{"compound": "copper zinc germanium selenide (Cu2ZnGeSe4)", "space_group": "Aem2, orthorhombic", "method": "r2SCAN", "atomic volume [Å3/atom]": 22, "observed": "Cu2ZnGeSe4 (I-42m): volume 21.73 Å³/atom (diffraction)"}
{"compound": "BaSc2S4O12", "space_group": "P-1, triclinic", "method": "r2SCAN", "atomic volume [Å3/atom]": 15}
{"compound": "Pt3Au2Ga2", "space_group": "R-3m, rhombohedral", "method": "PBEsol", "atomic volume [Å3/atom]": 16}
{"compound": "K2ScTlCl6", "space_group": "R3, rhombohedral", "system": "ordered R3 structure with 100% unlike-atom pairs", "method": "HSE06", "atomic volume [Å3/atom]": 32}
{"compound": "C20H28Se4", "space_group": "P-1, triclinic", "method": "r2SCAN+D3(BJ)", "atomic volume [Å3/atom]": 10}
{"compound": "NaMg2AlSeS3", "space_group": "Cm", "system": "-1% biaxial strain in the (010) plane", "method": "PET-OMat-S (machine-learned potential)", "atomic volume [Å3/atom]": 24}
{"compound": "Y2Ag2HfZrS8", "space_group": "C2/m", "method": "SCAN+rVV10", "atomic volume [Å3/atom]": 23}
{"compound": "Pd4Ag5", "space_group": "C2/m, monoclinic", "system": "+1.5% isotropic strain within the (001) plane", "method": "PET-MAD-S 1.6 (machine-learned potential)", "atomic volume [Å3/atom]": 16}
{"compound": "Ta2AlC MAX phase", "space_group": "P63/mmc", "system": "at 10 GPa", "method": "HSE12s+SOC", "atomic volume [Å3/atom]": 14}
{"compound": "copper cobalt tin sulfide (Cu2CoSnS4)", "space_group": "Fmm2, orthorhombic", "system": "uniaxial strain ∥ [010]: -1%", "method": "PBEsol", "atomic volume [Å3/atom]": 19, "observed": "unstrained Cu2CoSnS4 (I-42m): volume 19.63 Å³/atom (diffraction)"}
{"compound": "SnCu2Zn3O6", "space_group": "P31m, trigonal", "method": "MACE-MPA-0 (machine-learned potential)", "atomic volume [Å3/atom]": 13}
{"compound": "BaAu", "space_group": "Pnma", "system": "+1.5% uniaxial strain along [010]", "method": "PBEsol", "atomic volume [Å3/atom]": 32, "observed": "unstrained BaAu (Pnma): volume 32.83 Å³/atom (diffraction)"}
{"compound": "Ba2TiSnO6", "space_group": "P4/mmm, tetragonal", "system": "uniaxial strain ∥ [001]: +1.5%", "method": "PET-OMat-S (machine-learned potential)", "atomic volume [Å3/atom]": 14}
{"compound": "ZrTiGe2O8", "space_group": "I-4, tetragonal", "method": "SevenNet-0 (machine-learned potential)", "atomic volume [Å3/atom]": 10}
{"compound": "HfWV2Si4", "space_group": "Pmm2, orthorhombic", "method": "HSE06", "atomic volume [Å3/atom]": 15}
{"compound": "MgPb4S5", "space_group": "R-3m, rhombohedral", "system": "uniaxial strain ∥ [11-20]: -0.5%", "method": "HSE06", "atomic volume [Å3/atom]": 25}